Calculated properties

HSE06 predicts that Cd3HgSe4 (Pmm2) has a density of 6.079 g/cm³, a mean distance to the nearest neighbour of 2.663 Å, a lattice constant a of 4.355 Å, a lattice constant b of 8.703 Å, a lattice constant c of 6.153 Å and a mean distance from the Se site to its 4 nearest neighbours of 2.665 Å.
r2SCAN predicts that cubic Zn6NSbBi2 (Fm-3m, #225) has a density of 7.692 g/cm³, a mean distance to the nearest neighbour of 2.351 Å, a lattice constant a of 9.348 Å and a mean distance from the Sb site to its 6 nearest neighbours of 2.641 Å.
PBEsol predicts that trigonal Ni2PtFe3 (P3m1, #156) has a density of 11.12 g/cm³, a mean distance to the nearest neighbour of 2.510 Å, a lattice constant a of 2.576 Å, a lattice constant c of 12.47 Å and a mean distance from the Fe site to its 12 nearest neighbours of 2.568 Å.
r2SCAN+D3(BJ) gives C18H12AuS12 (P-1) a density of 2.460 g/cm³, a mean distance to the nearest neighbour of 1.375 Å, a lattice constant a of 6.374 Å, a lattice constant b of 7.339 Å, a lattice constant c of 12.11 Å and a mean distance from the Au site to its 4 nearest neighbours of 2.359 Å. In experiments on it, a = 6.413, b = 7.551, c = 12.154 Å (synchrotron X-ray powder diffraction, on the paper's own axes).
PBEsol predicts that NiAg7 (Fm-3m) has a density of 10.64 g/cm³, a mean distance to the nearest neighbour of 2.821 Å, a lattice constant a of 7.979 Å and a mean distance from the Ni site to its 12 nearest neighbours of 2.821 Å.
r2SCAN gives TlIrS2 (P63/mmc) a density of 9.346 g/cm³, a mean distance to the nearest neighbour of 2.598 Å, a lattice constant a of 3.661 Å, a lattice constant c of 14.11 Å and a mean distance from the Tl site to its 6 nearest neighbours of 3.187 Å.
r2SCAN gives monoclinic ZnCd3Mg2Se6 (P2/m, #10) a density of 5.774 g/cm³, a mean distance to the nearest neighbour of 2.648 Å, a lattice constant a of 6.916 Å, a lattice constant b of 3.951 Å, a lattice constant c of 9.737 Å and a β of the conventional cell of 90.46 °.
r2SCAN gives MoO2 (C2/m) a density of 5.788 g/cm³, a mean distance to the nearest neighbour of 1.997 Å, a lattice constant a of 14.46 Å, a lattice constant b of 3.194 Å, a lattice constant c of 4.770 Å and a β of the conventional cell of 91.89 °. Experimentally, MoO2 (tugarinovite, P21/c) has a density of 6.46 g/cm³.
r2SCAN predicts that trigonal Co5Si (P-3m1, #164) has a density of 8.236 g/cm³, a mean distance to the nearest neighbour of 2.399 Å, a lattice constant a of 3.938 Å, a lattice constant c of 4.845 Å and a mean distance from the Co site to its 8 nearest neighbours of 2.418 Å.
PBEsol predicts that trigonal CuCsGeF6 (P312, #149) has a density of 3.875 g/cm³, a mean distance to the nearest neighbour of 1.995 Å, a lattice constant a of 5.523 Å, a lattice constant c of 6.213 Å and a mean distance from the Cu site to its 6 nearest neighbours of 2.231 Å.
r2SCAN+rVV10 gives monoclinic PtSn2VS8 (P2/m, #10) a density of 4.941 g/cm³, a mean distance to the nearest neighbour of 2.477 Å, a lattice constant a of 6.197 Å, a lattice constant b of 3.554 Å, a lattice constant c of 11.29 Å and a β of the conventional cell of 90.07 °.
r2SCAN predicts that rhombohedral FeMnY3Sb3O14 (R-3m, #166) has a density of 5.920 g/cm³, a mean distance to the nearest neighbour of 2.021 Å, a lattice constant a of 7.385 Å, a lattice constant c of 17.22 Å and a mean distance from the Y site to its 8 nearest neighbours of 2.426 Å.